aluminum arsenite (AlAsO3) (R-3, no. 148) by PBE0 -> volume 15 Å³ per atom
LiZnPS4 (I-4) by r2SCAN+rVV10 -> volume 21 Å³ per atom; vs measured: volume = 20.96 Å³/atom (diffraction)
Sm2NiP2 (P6_3/mmc, no. 194) by r²SCAN -> volume 20 Å³ per atom
HgSnAs2 (I-42d) by r2SCAN+rVV10 -> volume 28 Å³ per atom
RbPO3 (Pnma) by r2SCAN+rVV10 -> volume 17 Å³ per atom; vs measured: RbPO3 (P21/c): volume = 16.50 Å³/atom (diffraction)
LaIr2Zn4 (P42/mnm) by r²SCAN -> volume 17 Å³ per atom
Co3Ni7 (C2/m) by r²SCAN -> volume 11 Å³ per atom
Au4InSb3 (P-6m2, no. 187) by r2SCAN+rVV10 -> volume 23 Å³ per atom
In2Se5 (C2/c, no. 15) by HSE06+D3 -> volume 26 Å³ per atom
AgBe2AlTe4 (I-42m, no. 121) by HSE06+D3 -> volume 25 Å³ per atom
ordered CuGaSe1.5S0.5 (C2, no. 5) by r2SCAN+rVV10 -> volume 21 Å³ per atom
lead(IV) sulfide (PbS2) (Fd-3m, no. 227) by r²SCAN -> volume 26 Å³ per atom
PdCu5Al2 (Pbam) by r²SCAN -> volume 13 Å³ per atom
Hg3Te2Se (Imm2, no. 44) by r²SCAN -> volume 33 Å³ per atom
Er2Fe3Ga (R-3m, no. 166) by r²SCAN -> volume 17 Å³ per atom
Ba5InI4 (I4/m, no. 87) by r²SCAN -> volume 45 Å³ per atom
ilmenite-type magnesium metagermanate (R-3, no. 148) by r2SCAN+U -> volume 10 Å³ per atom; vs measured: volume = 9.67 Å³/atom (diffraction)
ZnPtO3 (R-3, no. 148) by r2SCAN+rVV10 -> volume 11 Å³ per atom
Fe5Al6 (Immm, no. 71) by r²SCAN -> volume 13 Å³ per atom
Sc3WO7 (C222_1, no. 20) by r2SCAN+U -> volume 11 Å³ per atom
Sc2PtSn (Fm-3m, no. 225) by r²SCAN -> volume 20 Å³ per atom
CsTlHg2S4 (I222) by HSE -> volume 33 Å³ per atom
Li11TiSb5 (Cm, no. 8) by r²SCAN -> volume 20 Å³ per atom
ThMg (P4/nmm, no. 129) by r²SCAN -> volume 28 Å³ per atom